## monoclinic Bi3Gd13O24 in Pm
r²SCAN results
atomic volume: 14.5 Å^3/atom

## triclinic Mo2TaRuSc17O36 in P1
r²SCAN results
atomic volume: 11.2 Å^3/atom

## monoclinic Nb9O25P in C2
r²SCAN results
atomic volume: 13.4 Å^3/atom
observed: Nb9O25P (I-4): volume 13.31 Å³/atom (diffraction)

## Fe6SnGe in P-6m2
r²SCAN results
atomic volume: 13.3 Å^3/atom

## TaNb2Re3 in Cmmm
r²SCAN results
atomic volume: 16.2 Å^3/atom

## B2 PtSc
r²SCAN results
atomic volume: 17.7 Å^3/atom
observed: volume 17.45 Å³/atom (diffraction)

## BaGe in P21/c
r²SCAN results
atomic volume: 32.7 Å^3/atom
observed: BaGe (Cmcm): volume 32.45 Å³/atom (diffraction)

## tetragonal Ag2RbTe2 in I4/mmm
r²SCAN results
atomic volume: 31.1 Å^3/atom

## rhombohedral Nd3SbSe3 in R3c
r²SCAN results
atomic volume: 27.0 Å^3/atom

## trigonal Ga3InZrHf9C6Sb in P3m1
r²SCAN results
atomic volume: 16.3 Å^3/atom

## K2Ti5O10 in Cmcm
SCAN results
atomic volume: 14.3 Å^3/atom

## hexagonal Sc2NCl in P6_3/mmc
r²SCAN results
atomic volume: 14.8 Å^3/atom